formula & symmetry & case & observed & functional & remark & result \\
\hline
Hf2Ir2Co2InGa & P-4m2 & P-4m2 order with 100% unlike pairs & - & PET-OMat-S (machine-learned potential) & - & cell volume per atom 15.7 Å^3/atom \\
Co$_2$CrZn$_3$ & Cmmm & - & - & PET-OMat-S (machine-learned potential) & without LO-TO splitting & top zone-centre optical mode 263 1/cm \\
CaMgO$_{10}$Ti$_4$ & Amm2 & -1% strain applied along the [001] axis & - & DFT-PBEsol & doubtful & m$_e$* 1.23 m_e \\
Ba$_2$CoO$_2$S$_2$Zn & P3m1 & biaxial ε$_∥$ = +2.4%, (0001) plane & - & LAK & - & highest spin moment of any atom 2.556 μB \\
CaH$_2$S$_2$ & P$\bar{3}$m1 & - & - & r2SCAN+rVV10 & - & bulk modulus B 21 GPa \\
Lu$_5$OSe$_4$ & I4/mmm & - & - & SevenNet-l3i5 (machine-learned potential) & - & bulk modulus B 72 GPa \\
AgAu3Pb & C2/c & - & - & DFT-PBEsol & - & cell volume per atom 18.9 Å^3/atom \\
FeInLa$_3$S$_7$ & P6$_3$ & - & - & PBEsol+DMFT & not the ground state & highest long-lived on-site d-electron moment in the paramagnetic (PM) phase 3.732 μB; largest instantaneous d-shell magnetic moment 3.780 μB \\
S$_2$Sn & - & free-standing 2D crystal, +2% in-plane biaxial strain & - & PBEsol+D3(BJ) & - & E$_{strain}$ 8.357 meV per atom; average in-plane stress (tensile positive) 1.738 N/m \\
Eu2Zn7Al & P-4m2 & +2% uniaxial strain along [110] & - & AM05+U & - & spin polarization P close to the Fermi level 1.78 %; highest spin moment of any atom 6.739 μB \\
C$_{24}$H$_{10}$F$_{24}$N$_{10}$Rh$_2$ & P$\bar{1}$ & - & volume 12.58 Å³/atom (100 K, diffraction) & SevenNet-l3i5+D3(BJ) (machine-learned potential) & - & cell volume per atom 12.4 Å^3/atom \\
C$_8$H$_{18}$As$_2$O$_4$ & C2/m & - & - & HSE06+D3(BJ) & - & calculated band gap 5.56 eV \\
B$_2$C$_2$La$_3$N$_2$ & C2/m & - & - & AM05 & - & cell volume per atom 15.4 Å^3/atom \\
C$_{24}$H$_{16}$ & P2$_1$ & under 2 GPa pressure & C24H16 (P21) at ambient pressure: volume 9.31 Å³/atom (293 K, diffraction) & rVV10 & - & cell volume per atom 8.2 Å^3/atom \\
Mn2Zr2CSi2 & I4/mmm & - & - & DFT-r2SCAN & doubtful & element-resolved orbital moment for the most magnetic element 0.001 μB \\
Bi$_2$ClS$_4$Y & C2/m & - & - & vdW-DF-cx & - & m$_e$* 0.23 m_e \\
Gd$_2$NiZn$_3$ & Pmm2 & - & - & optB86b-vdW+U+SOC & - & DOS near E$_F$ (about ±0.2 eV) 0.721 states/eV per atom; highest spin moment of any atom 6.946 μB; largest single-atom μ$_{orb}$ (magnitude) 0.015 μB \\
Br$_6$Ca$_2$Pb & P$\bar{3}$1m & - & - & DD-r2SCANH & - & calculated band gap 5.71 eV \\
GaInP$_2$ & P3m1 & biaxial ε$_∥$ = -3%, (0001) plane & - & MACE-MPA-0 (machine-learned potential) & - & E$_{strain}$ 20.08 meV per atom; mean biaxial stress (tension positive) -4.666 GPa \\
HgS$_6$Se$_2$Zn$_7$ & P3m1 & - & - & DFT-HSE06 & - & onset energy of strong light absorption (abs. coeff. 10/μm) 3.776 eV; reflectance at 589 nm 19.69 %; real refractive index (589 nm) 2.595; Im(ñ) at 589 nm 0.033; real refractive index (193 nm) 3.107; Im(ñ) at 193 nm 1.284 \\
Ag$_2$MnO$_6$Se & R3 & - & - & DFT-r2SCAN & - & cell volume per atom 11.9 Å^3/atom \\
SiCoGe & Pnma & - & - & DFT-r2SCAN & - & formation energy per atom 0.02 eV per atom \\
InS & Fm$\bar{3}$m & under 1.5 GPa pressure & InS (Pnnm) at ambient pressure: volume 23.29 Å³/atom (diffraction) & SCAN & - & cell volume per atom 21.7 Å^3/atom \\
LiS$_8$ & Cm & under 4.5 GPa pressure & - & DFT-r2SCAN & - & DOS near E$_F$ (about ±0.2 eV) 0.190 states/eV per atom \\